formula  space group  system  functional  remark  result  experiment
(100) Li4IrO5 surface  I4/m  film thickness 9.9 Å  r²SCAN  doubtful: the cell's symmetry or starting geometry may have kept it from a lower structure  surface formation energy 1.77 J/m²  -
In3BiTe4  I4/mmm  -  GGA-PBEsol  -  ΔHf -0.24 eV atom⁻¹  -
rock-salt CdTe  Fm-3m  -  GGA-PBEsol  -  average volume per atom 27.1 Å³/atom  CdTe (F-43m): volume 34.01 Å³/atom (diffraction)
(110) Mg4La2NiAu surface  Amm2  film thickness 9.7 Å  MS1  doubtful: it includes the strain energy of another functional's geometry  surface formation energy 1.15 J/m²  -
Ta2CrRu  Fm-3m  Au substituting for Ru, sublattice concentration 1/8  rev-vdW-DF2  doubtful: it includes the strain energy of another functional's geometry  substitution energy 2.10 eV  -
Co5Pt2Pd  Pmm2  -  r²SCAN  -  electronic DOS in a window of about ±0.4 eV centered on the Fermi energy 0.832 states/eV per atom; spin polarization near EF -63.84 %; largest atomic spin magnetic moment 2.127 Bohr magnetons  -
(100) MgNiIn surface  Pnma  film thickness 12.8 Å  r²SCAN  -  vacuum work function 4.09 eV  -
(101) SmCo2Si2 surface  I4/mmm  film thickness 7.2 Å  GGA-PBEsol  -  calculated band-gap energy 0.00 eV  -
InAuZrTe3  Cmcm  -  GGA-PBEsol  -  average volume per atom 26.4 Å³/atom  -
wurtz-stannite AgCd2GaSe4  Pmn2_1  -  HSE  -  unit-cell edge length a 8.565 angstrom; b lattice parameter 7.284 angstrom; lattice parameter c 6.957 angstrom; density 5.497 g/cm3; nearest-neighbor distance averaged over all atoms 2.508 angstrom; average nearest-neighbor distance around Ag (CN = 4) 2.683 angstrom  a = 8.405, b = 7.193, c = 6.843 Å (powder X-ray diffraction, on the paper's own axes); AgCd2GaSe4 (orthorhombic wurtzite superstructure): density 5.763 g/cm³ (calculated from lattice parameters)
Rb2Hg4ScAlTe8  P222  -  r²SCAN  -  CBM effective mass 0.34 m0  -
Co5Ni3Cu2  Pm  -  r²SCAN  -  unit-cell edge length a 2.456 angstrom; b lattice parameter 4.035 angstrom; lattice parameter c 10.97 angstrom  -
Mn2B  I4/mcm  Mo substituting for Mn, sublattice concentration 1/16  SevenNet-l3i5 (machine-learned potential)  -  substitution energy 0.83 eV  -
(001) TiAl12 surface  Im-3  film thickness 3.8 Å  DFT-LDA  -  electronic DOS in a window of about ±0.2 eV centered on the Fermi energy 0.721 states/eV per atom  -
CsGaSe2  C2  I substituting for Se (6-fold site), sublattice concentration 1/16  GGA-PBEsol  -  total magnetization of the cell 1 Bohr magnetons; largest atomic spin magnetic moment 0.236 Bohr magnetons  -
Sc2AsPS8  P1  -  rev-vdW-DF2  -  ΔHf -0.96 eV atom⁻¹  -
(101) MgV2Ir3 surface  P4/mmm  film thickness 8.2 Å  GGA-PBEsol  -  surface formation energy 2.66 J/m²  -
Ga3Al4N7  C2/m  neutral Al vacancy (site 2 of 2), 42 atoms per supercell, pure elements as reference  PET-OMat-S (machine-learned potential)  -  formation energy 6.73 eV  -
Mg2Cd2S3Te  R3m  -  HSE12  -  calculated band-gap energy 1.68 eV  -
(100) BaZn2Al5 surface  Immm  film thickness 4.2 Å  GAM  doubtful  electronic DOS in a window of about ±0.2 eV centered on the Fermi energy 0.586 states/eV per atom  -
HgPF6Br  P1  -  HSE06+D3  doubtful  harmonic mean of the directional hole effective masses 5.367 m0  -
Pt2S2SeTe  P2/m  -  rVV10  -  electronic DOS in a window of about ±0.4 eV centered on the Fermi energy 0.296 states/eV per atom  -
(110) TaW2Mo surface  Fm-3m  film thickness 9.0 Å  SOGGA  -  calculated band-gap energy 0.00 eV  -
Mn2Fe4GeGa  Amm2  -  HSE  -  electronic DOS in a window of about ±0.4 eV centered on the Fermi energy 0.353 states/eV per atom; spin polarization near EF -22.74 %; largest atomic spin magnetic moment 4.016 Bohr magnetons  -